MnZnTiO4 (Imma), -1.5% uniaxial strain along [001]
functional: rigid-ion Morse (force field)
energy relative to the unstrained structure: 1.085 meV atom⁻¹
σ (uniaxial, tension positive): -2.021 GPa

As4SeS (P-3m1)
functional: PBE+D3(BJ)
remark: doubtful: it relaxed to a cell whose proportions differ from the given one's by over 8%
atomic volume: 20.6 Å³/atom

Hf2PtS5Se, sheet
functional: DFT (PBEsol)
remark: doubtful
E_vac − E_VBM: 5.97 eV

In3Au3Hf2 (Amm2)
functional: DFT (PBEsol)
mean nearest-neighbour (NN) spacing: 2.904 angstrom
length of lattice vector a: 4.826 angstrom
b lattice parameter: 6.225 angstrom
c: 10.36 angstrom
mean bond length between the In site and its 12 nearest neighbours: 3.030 angstrom

Pt3PdTi4Ge4 (P-43m)
functional: DFT (PBEsol)
remark: doubtful
mean electronic dielectric constant ε∞: 19.71
static refractive index n(0) averaged over directions: 4.439

Pd2Ge (P63/mmc)
functional: DFT (PBEsol)
length of lattice vector a: 4.268 angstrom
c: 5.555 angstrom
ρ_calc: 10.82 g/cc
mean nearest-neighbour (NN) spacing: 2.569 angstrom
observed: Pd2Ge (Fe2P type, P-62m): density 10.69 g/cm³ (X-ray density)

L12 TiPt3 (Pm-3m), +2.4% biaxial strain in the (001) plane
functional: AM05
atomic volume: 15.0 Å³/atom
observed: unstrained TiPt3 (Pm-3m): volume 14.80 Å³/atom (diffraction)

InAlN2 (Cm)
functional: DFT (r2SCAN)
length of lattice vector a: 12.19 angstrom
b lattice parameter: 3.306 angstrom
c: 7.920 angstrom
ρ_calc: 5.490 g/cc
mean nearest-neighbour (NN) spacing: 1.954 angstrom
interaxial angle β in the conventional cell: 105.1 °

Bi3Sb (Pm)
functional: DFT (PBEsol)
remark: without LO-TO splitting
highest phonon wavenumber at q = 0 (without LO–TO splitting): 118 cm⁻¹

Al8Cu3Ti (C222)
functional: DFT (PBEsol)
theoretical bandgap energy: 0.00 eV

GaIn4AsSb4 (R-3m)
functional: AM05
theoretical bandgap energy: 0.00 eV

PbSi3CGe3 (R3m), at 3 GPa
functional: SCAN
theoretical bandgap energy: 0.00 eV